SCAN gives CoNi5O6 in P-3m1 a largest on-site spin moment of 2.578 μ_B.
PBEsol gives Al$_{3}$CuNiRu in Cmcm a density of states within about 0.4 eV of the Fermi energy of 0.449 states/eV per atom.
MACE-MPA-0 (machine-learned potential) predicts that FeNi$_{2}$Pt in P3m1 (remark: without LO-TO splitting) has an ω$_{max}$(Γ) of 262 cm^-1.
r2SCAN predicts that AuInSn3 in Cc has an a-axis lattice constant of 11.67 Å, a cell length b of 6.555 Å, a lattice constant c of 6.592 Å, a mass density of 8.798 g/cm3, a mean nearest-neighbor separation of 2.874 Å and a conventional-cell β of 90.63 degrees.
PBE gives InGa3AlN5 in R3m a harmonic average of the effective mass of holes over crystal directions of 0.513 mₑ.
PBE predicts that CuPt-ordered AsIn$_{2}$P (-2% (0001) biaxial strain) has a theoretical direct band gap of 0.150 eV.
PBE predicts that calcium metagermanate perovskite in Pnma has a cell volume per atom of 10.8 Å3/atom. In experiments on it, the volume is 10.32 Å³/atom (diffraction).
r2SCAN predicts that B1 barium selenide has a Poisson's ratio ν$_{H}$ in the Hill approximation of 0.250, an isotropic aggregate V$_{P}$ of 3.754 km/s, a v$_{t}$ (polycrystal) of 2.166 km/s and a Debye temperature Θ$_{D}$ from the average sound velocity of 215.5 K.
r2SCAN predicts that PbCaSn2O6 in P4/mmm (on the lattice of PbCaTi2O6) has a theoretical direct band gap of 4.097 eV.
PBEsol predicts that hexagonal lanthana in P-3m1 (remark: doubtful) has a harmonic average of the effective mass of holes over crystal directions of 1.871 mₑ.
PBEsol predicts that BiO$_{4}$W in I4$_{1}$/a has an a-axis lattice constant of 5.331 Å, a lattice constant c of 11.43 Å, a mass density of 9.337 g/cm3 and a mean nearest-neighbor separation of 1.945 Å.
PBEsol gives Ru3Ni5Ge2Si2 in P3m1 a density of states within about 0.4 eV of the Fermi energy of 0.629 states/eV per atom.
PBE+D3(BJ) predicts that ReSe₄W in No. 8 (+0.8% biaxial strain in the (100) plane) has an a-axis lattice constant of 12.93 Å, a cell length b of 3.260 Å, a lattice constant c of 5.731 Å, a mass density of 9.545 g/cm3, a mean nearest-neighbor separation of 2.516 Å and a shortest Re nearest-neighbour distance of 2.493 Å.
MACE-MPA-0 (machine-learned potential) predicts that Mo2NiCo in P3m1 has an E$_{form}$ of 0.23 eV/atom.
LDA gives INbP in P-6m2 a density of states within about 0.2 eV of the Fermi energy of 0.574 states/eV per atom.
PBE+U gives trigonal CrLaO₆Te in No. 163 an E$_{form}$ of -2.56 eV/atom.
rSCAN predicts that Ba$_{2}$O$_{6}$SnTi in P4/mmm (optimization started from an orthorhombic Pmmm cell) (remark: doubtful: it includes the strain energy of another functional's geometry) has an E$_{form}$ of -2.94 eV/atom.
r2SCAN predicts that GaMgInO4 in R3m has an effective mass of electrons of 0.27 mₑ.
revPBE predicts that silver (Ag) in Fm-3m has a density of states within about 0.2 eV of the Fermi energy of 0.281 states/eV per atom and an average Fermi velocity of 13.81 10⁵ m/s.
r2SCAN gives BiLiSe$_{3}$ in R-3c (cell parameters taken from LiNbSe$_{3}$) a mean nearest-neighbor separation of 2.357 Å and a Bi-site bond length averaged over the 6 nearest neighbours of 2.657 Å.
optB86b-vdW predicts that B$_{4}$Cr$_{3}$ in Immm (+4.5% (100) biaxial strain) has a cell volume per atom of 8.4 Å3/atom. In the lab, unstrained B4Cr3 (Immm) shows a volume of 8.20 Å³/atom (diffraction).
SevenNet-l3i5 (machine-learned potential) predicts that C$_{3}$Si$_{2}$Sn in P3m1 (remark: without LO-TO splitting) has an ω$_{max}$(Γ) of 911 cm^-1.
r2SCAN predicts that In$_{2}$CH$_{2}$ in I-4m2 has an effective mass of electrons of 0.25 mₑ.
MACE-MPA-0 (machine-learned potential) gives zinc-blende mercury selenide in F-43m (+3% (001) biaxial strain) a lowest Γ-point phonon frequency excluding acoustic modes (imaginary reported as negative) of 93.60 cm^-1.
PET-OMat-S (machine-learned potential) gives rock-salt zinc oxide (-0.8% (001) biaxial strain) a cell volume per atom of 10.2 Å3/atom. In the lab, unstrained ZnO (P63mc) shows a volume of 11.90 Å³/atom (293 K, diffraction).
PBEsol gives CuPt-ordered InGaP2 in R3m (at 1.5 GPa) a lowest Γ-point phonon frequency excluding acoustic modes (imaginary reported as negative) of 60.05 cm^-1.
LDA predicts that AlGa$_{2}$InP$_{4}$ in Cm has a cell volume per atom of 21.0 Å3/atom.
SCAN gives Al$_{2}$Si$_{2}$Y in P-3m1 a cell volume per atom of 19.9 Å3/atom. In the lab, it shows a volume of 20.06 Å³/atom (diffraction).
LDA predicts that MnNiSSe in Pmc2$_{1}$ has a net magnetic moment μ of 0.76 Bohr magnetons per atom.
PBE gives Sr2ZrRuO6 in P4/mmm a net magnetic moment μ of 0.00 Bohr magnetons per atom.
r2SCAN+SOC gives Si$_{2}$Tc$_{2}$Th in I4/mmm (-1.6% (001) biaxial strain) a density of states within about 0.2 eV of the Fermi energy of 0.916 states/eV per atom, an energy difference ΔE with respect to the unstrained lattice of 2.987 meV/atom and an avg. in-plane stress (+ = tension) of -1.685 GPa.
PBE predicts that ruthenium (Ru) in Fm-3m has a K$_{0}$ of 312 GPa. In experiments on Ru (P63/mmc), the bulk modulus is 320.8 GPa (300 K).